VMo4 in No. 69, -1.5% uniaxial strain along [100] by DFT-PBE → lattice constant a 3.085 Å, lattice constant b 4.464 Å, lattice constant c 22.02 Å, density 9.523 g/cm³, mean distance to the nearest neighbour 2.661 Å, shortest distance from Mo to its first shell of neighbours 2.627 Å
TiTaNb2Ru8 in R3m by DFT (r2SCAN) → density 11.04 g/cm³, mean distance to the nearest neighbour 2.673 Å, lattice constant a 5.069 Å, lattice constant c 24.82 Å, mean distance from the Ru site to its 6 nearest neighbours 2.534 Å
Sr2NbTiO6 in P4/mmm, +4.5% biaxial strain in the (100) plane, other dimensions held by DFT (LDA) → mean distance to the nearest neighbour 2.154 Å, shortest distance from O to its first shell of neighbours 1.966 Å, longest distance from O to its first shell of neighbours 2.054 Å
NbV3O8 in No. 10 by DFT-PBE → volume 11 Å³/atom
Cr3NiO6 in No. 146, on the lattice of Ti3NiO6 by DFT-PBE (remark: doubtful) → net moment 1.0 μB/atom
VAsI, sheet by DFT (LDA) → net moment 0.3 μB/atom
Li2AgVO4 in No. 187 by PET-MAD-S 1.6 (machine-learned potential) → elastic constant C11 104.8 GPa, elastic constant C12 195.4 GPa, elastic constant C13 11.52 GPa, elastic constant C33 53.62 GPa, elastic constant C44 4.04 GPa
LISe in No. 123 by DFT-PBEsol (remark: doubtful: it includes the strain energy of another functional's geometry) → energy relative to the Pna21 structure 113.0 meV/atom
WMoN2 in No. 156, at 6 GPa by revPBE → computed band gap 0.0 eV
RuSi2 in No. 225 by r2SCAN+rVV10 → density of states within about 0.2 eV of the Fermi level 0.688 states/eV per atom, mean Fermi velocity 6.140 10⁵ m/s
NaYAsBr in No. 123 by DFT-PBEsol → lattice constant a 4.044 Å, lattice constant c 5.974 Å, density 4.534 g/cm³, mean distance to the nearest neighbour 2.859 Å, shortest distance from Na to its first shell of neighbours 2.859 Å, longest distance from Na to its first shell of neighbours 2.987 Å
rock-salt ZrN in Fm-3m by vdW-DF-cx → volume 12 Å³/atom; vs experimental value: volume 11.99 Å³/atom (diffraction)